Formula, Space group, Case, experiment, Method, Remark, Result
SnGe₂, #74, "(110) facet, hydrogen-terminated film, 6.0 Å thick", -, vdW-DF3-opt2, doubtful: it includes the strain energy of another functional's geometry, E_surf with the bulk solid and H₂ molecules as reference states 0.507 J/m^2
Zn₃PtCa, #63, -, -, PET-OMAD-S (machine-learned potential), -, compression modulus 79 GPa
B₃N₂P, #21, "S-for-N substitution (S_N) (site 3 of 3), site fraction 1/8", -, HSE06, doubtful: it includes the strain energy of another functional's geometry, ΔE_sub 4.07 eV
Sn₄Pd₂Sb, #166, -, -, PBEsol, -, elastic modulus C33 103.4 GPa; elastic modulus C44 18.24 GPa; ν_VRH 0.396; longitudinal wave velocity of the polycrystalline aggregate 3.600 km s⁻¹; transverse wave speed c_T in a polycrystalline solid 1.496 km s⁻¹; Debye characteristic temperature from elastic data 175.5 K
NaAsS2, C2/c, -, NaAsS2 (P21/c): volume = 23.13 Å³/atom (diffraction), PET-OMat-S (machine-learned potential), -, average volume per atom 23.4 Å³ per atom
Gd₂Ge₂O₇, #12, -, -, HSE06, -, calculated widest band gap in the vicinity of the Fermi level 5.630 eV; calculated energy gap between occupied and unoccupied states 5.630 eV; maximum local spin moment 6.927 μB
Al₅AgCo₄, #123, "Cu-for-Ag substitution (Cu_Ag), site fraction 1/4", -, r²SCAN, doubtful, ΔE_sub -0.64 eV
AlZn₄Pd₅, #123, "(110) facet, 8.6 Å thick", -, r²SCAN, -, surface energy σ 1.30 J/m^2
ZnNiRh₄, #12, "(010) facet, 3.9 Å thick", -, r²SCAN, doubtful, N(E) within ~0.2 eV of E_F 1.261 states/eV per atom
Ni₅Fe, #123, "(110) facet, 10.4 Å thick", -, HSEsol, doubtful: it includes the strain energy of another functional's geometry, surface energy σ 2.02 J/m^2
ScZr4, C2/m, "neutral Zr interstitial, 30-atom cell", -, HSEsol, -, N(E) within ~0.4 eV of E_F 1.011 states/eV per atom
Al₂Ga₅As₆Sb, #160, "neutral Ga vacancy defect (Vac_Ga) (site 5 of 5), 42-atom supercell", -, PBEsol, doubtful: it relaxed to a cell whose proportions differ from the given one's by over 8%, total spin moment per cell 0.247 μB; maximum local spin moment 0.035 μB
Al₃Cu₄W, -, "(110) film, about 8 Å thick, with tantalum in place of the outermost aluminum", -, BEEF-vdW, -, work function φ 4.41 eV
ordered Sc₀.₅Ga₀.₂₅Al₀.₂₅N, #12, "neutral N vacancy defect (Vac_N) (next to 2 Al, 1 Ga and 3 Sc), pure-element reservoirs, 32-atom supercell", -, HSE06, doubtful: it includes the strain energy of another functional's geometry, formation energy E_f 4.16 eV
ordered Ba₂.₅Ca₀.₅Mg₂, #123, "(101) facet, 12.6 Å thick", -, r²SCAN+SOC, doubtful: it includes the strain energy of another functional's geometry, surface energy σ 0.50 J/m^2
RuBe₂, #194, "(101̄0) facet, 3.7 Å thick", -, PET-OMat-S (machine-learned potential), -, surface energy σ 2.82 J/m^2